Simulation summary

Compound & Space group & Case & Functional & Remark & Result & measured \\
\hline
hexagonal perovskite CsMgCl3 & - & - & DFT (PBE) & - & unit cell dimension a 7.447 Å; lattice parameter c 6.259 Å & a = 7.269, c = 6.187 Å (hexagonal, CsNiCl3 type, single crystal, X-ray diffraction) \\
TaRuSb & F-43m & W substituting for Ta, 1 in 8 & DFT (PBEsol) & doubtful: the moment doesn't fit the electron count, so bands are partly filled on this k-mesh & net μ_spin per cell 0.777 μ_B; maximum site-projected spin moment 0.345 μ_B & - \\
zirconium nitride (ZrN) & - & film with its surfaces parallel to the (10-10) planes, thickness: approx. 8 Å & DFT (PBEsol) & - & unit cell dimension a 3.163 Å; cell length b 5.438 Å; mean NN distance 2.223 Å; thickness between the outermost atoms 6.864 Å & - \\
(010)-oriented cotunnite-type CaF2 surface & - & 5.3-Å-thick slab & DFT (PBEsol) & - & mean NN distance 2.197 Å; slab thickness d between the centres of the outermost atoms 4.989 Å; minimum distance between any two atoms 2.142 Å & - \\
Li2CaTa2O7 & I4/mmm & - & HSE06 hybrid DFT & - & computed band-gap energy 3.59 eV & - \\
MoSeTe & R3m & sheet, 2 layers & HSE06@PBE & - & computed band-gap energy 1.20 eV & - \\
tin zinc telluride (SnZnTe2) & #160 & isolated sheet, 3 monolayers & PBE+D3(BJ) & - & mean NN distance 2.711 Å; thickness between the outermost atoms 21.50 Å; mean interlayer d-spacing 8.211 Å & - \\
(110)-oriented intermetallic LiIn surface & #221 & 4.7-Å-thick slab & optB86b-vdW & doubtful: it includes the strain energy of another functional's geometry & surface energy σ 0.56 J m-2 & - \\
indium telluride (InTe) & - & neutral Te vacancy (V_Te) in a sheet, 36-site supercell & AM05 & - & electron affinity χ 4.41 eV & - \\
HgSnCO & #160 & - & SevenNet-0 (machine-learned potential) & - & volume per atom 17.0 Å^3/atom & - \\
Ru9Hg3BC2 & #164 & - & DFT (PBE) & - & ΔHf 0.37 eV/atom & - \\
titanium aluminum nitride (Ti4AlN5) & #166 & - & DFT (PBEsol) & - & density of states within about 0.4 eV of the Fermi energy 0.320 states/eV per atom & - \\
tin germanide (SnGe3) & #31 & Al incorporated on the Sn sublattice (Al_Sn) (site 1 of 2), 1-in-8 replacement & r2SCAN meta-GGA & - & unit cell dimension a 4.126 Å; cell length b 13.65 Å; lattice parameter c 7.208 Å; mean dopant-site bond length (CN = 4) 2.475 Å; change in cell volume per atom -1.538 % & - \\
SnGeSe4 & #10 & - & rev-vdW-DF2 & - & volume per atom 24.5 Å^3/atom & - \\
(010)-oriented InGa4PSb4 surface & #8 & 8.6-Å-thick slab & DFT (PBEsol) & - & computed band-gap energy 0.67 eV & - \\
HfSSe & #156 & - & PBE+D3(BJ) & - & ΔHf -1.52 eV/atom & - \\
gallium indium nitride (GaInN2) & #166 & (11-20) slab, 9.5-Å-thick slab & PET-OMAD-S+D3(BJ) (machine-learned potential) & - & surface energy σ 2.14 J m-2 & - \\
Al6PSb5 & #6 & - & PET-OMat-S (machine-learned potential) & - & ΔHf -0.19 eV/atom & - \\
InGa3Se2S2 & #156 & Pb incorporated on the In sublattice (Pb_In), 1-in-4 replacement & PBE+D3(BJ) & doubtful: the moment doesn't fit the electron count, so bands are partly filled on this k-mesh & computed energy gap between occupied and unoccupied states 0.000 eV & - \\
(001)-oriented Hf2TiCN2 surface & #139 & 20.6-Å-thick slab & r²SCAN+SOC & - & electron work function 2.26 eV & - \\
aluminum gallium selenide (AlGa5Se6) & - & isolated sheet & PET-OMat-S+D3(BJ) (machine-learned potential) & - & ΔHf -0.52 eV/atom & - \\
Bi3SbTe6 & #8 & - & PET-MAD-S 1.6+D3(BJ) (machine-learned potential) & - & volume per atom 34.5 Å^3/atom & - \\
Li2CrO3 & Cc & - & DFT (PBE) & - & unit cell dimension a 5.181 Å; cell length b 8.444 Å; lattice parameter c 5.003 Å; ρ 3.764 g cm⁻³; mean NN distance 1.954 Å; cell angle beta (conventional cell) 113.3 degrees & - \\
Hf2NbTi2C5 & Imm2 & - & PET-MAD-S 1.6 (machine-learned potential) & - & ΔHf -1.01 eV/atom & - \\
GeSb2Te4 & R3m & B substituting for Ge, 1 in 4 & rev-vdW-DF2 & - & substitution energy E_sub 2.30 eV & - \\
half-Heusler VFeSb & - & - & DFT (PBE) & - & unit cell dimension a 5.795 Å; ρ 7.801 g cm⁻³; mean NN distance 2.509 Å; minimum distance between any two atoms 2.509 Å & a = 5.826 Å (polycrystal, 300 K, powder XRD) \\
indium gallium aluminum arsenide (InGaAl4As6) & #3 & S incorporated on the As sublattice (S_As) (next to 4 Al), 1-in-12 replacement & r2SCAN meta-GGA & - & substitution energy E_sub 0.47 eV & - \\
MnNbAs2 & - & (10-10) film, about 9 Å thick, with Bi for the outermost As & DFT (PBE) & - & mean NN distance 2.562 Å; thickness between the outermost atoms 9.599 Å; separation between a replacement atom and the closest atom in the rest of the thin film 2.878 Å & - \\
HfZrTiN3 & Imm2 & (010) surface, 9.0 Å film & DFT (PBE) & - & mean NN distance 2.148 Å; slab thickness d between the centres of the outermost atoms 6.862 Å; minimum distance between any two atoms 2.055 Å & - \\
cubic BaTiO3 & Pm-3m & - & r2SCAN meta-GGA & - & volume per atom 12.8 Å^3/atom & volume 13.14 Å³/atom (298 K, diffraction) \\
Cd2HgS2Te & #156 & - & PET-OMAD-S (machine-learned potential) & - & volume per atom 27.8 Å^3/atom & - \\
(100)-oriented intermetallic RuCoNiCu surface & #119 & 5.3-Å-thick slab & r2SCAN meta-GGA & - & electron work function 4.93 eV & - \\